{"compound": "strontium monoaluminate", "space_group": "P2_1", "observed": "optical gap 6.5 eV (onset of fundamental absorption in VUV spectra)", "method": "GGA-PBEsol", "theoretical lowest direct bandgap [eV]": 4.28}
{"compound": "Rb2Cu2TiS4", "space_group": "P42/mcm", "system": "on the r2SCAN structure", "method": "HSE", "theoretical lowest direct bandgap [eV]": 3.00}
{"compound": "thio-LISICON Li4GeS4", "observed": "band gap 4.13 eV (orthorhombic)", "method": "PBE0", "theoretical lowest direct bandgap [eV]": 4.45}
{"compound": "rock-salt rubidium bromide", "system": "on the r2SCAN+rVV10 structure", "observed": "band gap 7.4 eV (rocksalt)", "method": "CAM-B3LYP", "theoretical lowest direct bandgap [eV]": 8.28}
{"compound": "InCsTe2", "space_group": "C2/c", "method": "r2SCANh", "theoretical lowest direct bandgap [eV]": 2.41}
{"compound": "InI", "space_group": "Cmcm", "system": "on the r2SCAN+rVV10 structure", "method": "G0W0@PBE", "theoretical lowest direct bandgap [eV]": 1.92}
{"compound": "rock-salt manganous sulfide", "system": "on the r2SCAN structure", "method": "G0W0@HSE06", "theoretical lowest direct bandgap [eV]": 3.91}
{"compound": "2H-molybdenum(IV) selenide", "space_group": "P6_3/mmc", "system": "on the r2SCAN+rVV10 structure", "observed": "smallest direct gap 1.57 eV (300 K, A exciton transition energy, exciton binding not added)", "method": "G0W0@PBE", "theoretical lowest direct bandgap [eV]": 1.73}
{"compound": "cubic zirconium(IV) oxide", "observed": "ZrO2 (monoclinic, P21/c): smallest direct gap 5.3 eV (electron energy loss spectroscopy)", "method": "SCAN", "theoretical lowest direct bandgap [eV]": 4.27}
{"compound": "zinc hexathiohypodiphosphate", "space_group": "C2/m", "method": "B3LYP", "remark": "it relaxed far from the starting structure", "theoretical lowest direct bandgap [eV]": 3.81}
{"compound": "cotunnite-type SnCl2", "space_group": "Pnma", "system": "on the r2SCAN+rVV10 structure", "observed": "band gap 3.9 eV (300 K, diffuse reflectance)", "method": "QSGW", "theoretical lowest direct bandgap [eV]": 5.73}
{"compound": "CsCl-type CsI", "space_group": "Pm-3m", "observed": "band gap 6.2 eV", "method": "MS2", "theoretical lowest direct bandgap [eV]": 4.66}
{"compound": "zirconium tungstate", "space_group": "P2_13", "system": "on the r2SCAN structure", "observed": "band gap 4.0 eV", "method": "B3LYP", "theoretical lowest direct bandgap [eV]": 5.59}
{"compound": "β-CdTeO3", "space_group": "Pnma", "system": "on the r2SCAN structure", "method": "HLE17", "theoretical lowest direct bandgap [eV]": 3.48}
{"compound": "CsAg5Te3", "space_group": "P42/mnm", "system": "on the r2SCAN+rVV10 structure", "method": "B3LYP", "theoretical lowest direct bandgap [eV]": 0.91}
{"compound": "stannite copper cadmium tin selenide", "space_group": "I-42m", "system": "on the r2SCAN structure", "observed": "band gap 0.89 eV", "method": "mTASK", "theoretical lowest direct bandgap [eV]": 0.38}